PBEsol predicts that TlLiGeF6 (space group F-43m, no. 216) has a K_0 of 34 GPa.

r²SCAN predicts that Hg4SSe2Te (space group P2/m) (remark: doubtful) has an electronic density of states near the Fermi level (within about 0.2 eV) of 0.473 states/eV per atom.

BLYP predicts that Zn2V3 (space group I4/mmm, no. 139) (remark: doubtful: it includes the strain energy of another functional's geometry) has a heat of formation of 0.04 eV atom⁻¹.

SevenNet-l3i5 (machine-learned potential) predicts that D022 Pd3Ta ((110) in-plane biaxial strain of -0.5%) has an E_strain of 0.666 meV/atom and a direction-averaged in-plane stress σ_ip (positive for tension) of -1.365 GPa.

r²SCAN gives In2Ga3Al3As8 (space group P3m1) (-0.8% biaxial strain in the (10-10) plane) a V/N of 23.9 A^3/atom.

r²SCAN predicts that BaMnCO3F2 (space group P63/m) (spins alternating (0001) planes) has a V/N of 12.9 A^3/atom. In experiments on BaMnCO3F2 (P63/m), the volume is 12.95 Å³/atom (diffraction).

PBEsol predicts that In5Au3Ag3Pd (space group P3m1, no. 156) has an electronic density of states near the Fermi level (within about 0.4 eV) of 0.383 states/eV per atom.

MACE-MPA-0 (machine-learned potential) gives BaTiAs2O8 (space group C2/m) a V/N of 15.7 A^3/atom.

LDA predicts that NiLa2Sb (space group Pnma, no. 62) has an electronic density of states near the Fermi level (within about 0.4 eV) of 0.815 states/eV per atom.

PBEsol gives In2Pd6Sc (space group P-62m, no. 189) a lowest zone-centre optic mode frequency (negative when imaginary) of 39.02 cm^-1.

HSE06 gives MnKRbF6 (space group F-43m, no. 216) (ferromagnetic alignment) a theoretical band-gap energy of 5.65 eV.

HSE06 predicts that AuNb (space group P4/mmm, no. 123) has an electronic density of states near the Fermi level (within about 0.2 eV) of 0.585 states/eV per atom and an avg. Fermi velocity v_F of 6.923 10⁵ m/s.

PBEsol predicts that Si2CN4 (space group Aea2, no. 41) (uniaxial strain ε = -1% along [010]) has a hole conductivity effective mass (directional harmonic mean) of 1.832 mₑ, an E_strain of 1.386 meV/atom and a uniaxial tensile stress (negative in compression) of -3.289 GPa.

HSE06 gives PuSe2 (space group P4/nmm) (+0.5% biaxial strain in the (001) plane) a net spin moment of 1.66 μB per atom.

PBEsol predicts that AgBSi4N4 (space group P-43m, no. 215) has a V/N of 27.9 A^3/atom.

r²SCAN predicts that HgCaAs (space group C2/m, no. 12) (remark: doubtful) has a theoretical E_g (direct) of 0.821 eV.

MACE-MPA-0 (machine-learned potential) predicts that SnCu5 (space group C2/m, no. 12) has a V/N of 13.6 A^3/atom.

PBEsol+DMFT predicts that cubic SrVO3 (space group Pm-3m) has a largest persistent d-electron local moment in the paramagnet of 0.400 μB, a largest unscreened (instantaneous) d-shell local moment of 1.577 μB and a m*/m_band of 1.640.

PBEsol predicts that Co3Cu3Bi2 (space group Amm2) (on the lattice of Co3Cu3Sn2) has an electronic density of states near the Fermi level (within about 0.2 eV) of 0.957 states/eV per atom, a spin polarization near E_F of -31.12 % and a largest local spin magnetic moment μ_spin of 0.854 μB.

r²SCAN gives MgSr4Te5 (space group I4/mmm, no. 139) a heat of formation of -1.77 eV atom⁻¹.

r²SCAN predicts that TiZnCl6 (space group R-3, no. 148) has a calculated density of 3.091 g/cc, a mean nearest-neighbour distance of 2.366 Å, a lattice parameter a of 6.071 Å, a cell parameter along the c axis of 16.46 Å and a mean Cl-site bond distance (CN = 2) of 2.407 Å.

r²SCAN gives Sn3Pb4S7 (space group Imm2, no. 44) (uniaxial strain ε = -1.5% along [100]) a V/N of 25.6 A^3/atom.

r²SCAN predicts that Sn6CuAu3Ni2 (space group P-31c, no. 163) (under 12 GPa pressure) has a theoretical band-gap energy of 0.00 eV.

Stillinger-Weber (force field) predicts that Zn4Cd2STe2Se3 (space group Cm, no. 8) ((001) in-plane biaxial strain of -1%) has an E_strain of 2.163 meV/atom and a direction-averaged in-plane stress σ_ip (positive for tension) of -1.359 GPa.

MACE-MPA-0 (machine-learned potential) gives ordered ZnS0.5Te0.5 (space group I-42d, no. 122) an elastic constant C44 of 36.91 GPa, a Hill-averaged Poisson ratio of 0.291, a polycrystalline longitudinal elastic wave velocity v_l of 4.210 km s⁻¹, a transverse elastic wave velocity in the polycrystal of 2.284 km s⁻¹ and a Debye temperature (elastic) of 261.3 K.

N12 gives SnPt6Co (space group P4/mmm, no. 123) ((001) in-plane biaxial strain of +1%) an electronic density of states near the Fermi level (within about 0.2 eV) of 1.143 states/eV per atom, a spin polarization near E_F of -31.97 %, a largest local spin magnetic moment μ_spin of 2.001 μB, an E_strain of 2.224 meV/atom and a direction-averaged in-plane stress σ_ip (positive for tension) of 1.994 GPa.

rigid-ion Morse (force field) gives Sc2Sr3O6 (space group I4/mmm, no. 139) a V/N of 15.5 A^3/atom.

PBEsol predicts that VFeSc2O6 (space group R3, no. 146) (remark: doubtful) has a V/N of 10.5 A^3/atom.

BEEF-vdW gives Al4Ni5Co3 (space group P3m1, no. 156) (remark: doubtful: it includes the strain energy of another functional's geometry) a heat of formation of -0.41 eV atom⁻¹.

r²SCAN gives ZnAuLa (space group Pnma, no. 62) (at the lattice parameters of CaAuZn) a mean nearest-neighbour distance of 2.778 Å and a mean La-site bond distance (CN = 16) of 3.352 Å.

r²SCAN gives ordered SnS0.2Te0.8 (space group R-3m, no. 166) (under 6 GPa pressure) a relative volume variation of -9.871 %.

GW (G0W0 from r2SCAN) predicts that ZrSeTe (space group I212121, no. 24) has a photon energy at which the absorption coefficient reaches 10 μm⁻¹ of 2.660 eV, a reflectance (589 nm) of 23.02 %, a refractive index at 589 nm of 2.845, an optical constant k at λ = 589 nm of 0.000, a refractive index at 193 nm of 1.418 and an optical constant k at λ = 193 nm of 1.490.